hexagonal close-packed La by HSE12s => calculated bandgap energy 0.0 eV; vs experimental value: La (Fm-3m): band gap 0 eV (a metal, no gap)
CdGeN2 in I-42d by DFT (PBEsol) => calculated bandgap energy 0.8 eV
La2Zn5Al3 in P-4m2, at 4.5 GPa by HISS+SOC => calculated bandgap energy 0.0 eV
Li2BeSiTe4 in P1, +1.5% biaxial strain in the (001) plane by hybrid DFT (HSE06) => calculated bandgap energy 1.3 eV
CH7N7O4 in Pc by HSE06+D3(BJ) (remark: doubtful: the cell isn't fully relaxed) => calculated bandgap energy 4.1 eV
ZrTe in P-6m2, +3% uniaxial strain along [1-100] by hybrid DFT (HSE06) => calculated bandgap energy 0.0 eV
LaPdZn in Pnma, +2% uniaxial strain along [001] by DFT (r2SCAN) => calculated bandgap energy 0.0 eV
Ni8SbP2 in C2/m by optPBE-vdW => calculated bandgap energy 0.0 eV
Al5InNP3As2 in Pm by SOGGA11 => calculated bandgap energy 0.0 eV
HfTiVN4 in Cmc21 by HISS => calculated bandgap energy 0.0 eV
C14 TaCo2 by TPSS => calculated bandgap energy 0.0 eV
Ba2CuInO3S in P4/nmm, +3% shear strain between [110] and [001] by DFT (r2SCAN) (remark: doubtful: the cells may differ in a second way, such as a distortion that only some of them made, so their differences needn't come from the stated change) => calculated bandgap energy 0.9 eV